Simulation summary

Within HSE06 hybrid DFT, Ba2ZnO2F2 [Cmce] is found to have a computed band gap of 3.1 eV.

Within HSE06 hybrid DFT, Zn6In5GaAs6Te6 [P1, No. 1] is found to have a computed band gap of 1.3 eV.

Within HSE06 hybrid DFT, BiCdO2Br [Amm2] is found to have a computed band gap of 3.0 eV. Experimentally, BiCdO2Br (alloy, I4/mmm) has a band gap of 2.76 eV (nanostructure, diffuse reflectance).

SrLaAgTe3 [Pnma] was studied in r2SCAN meta-GGA, where its computed band gap equals 1.4 eV.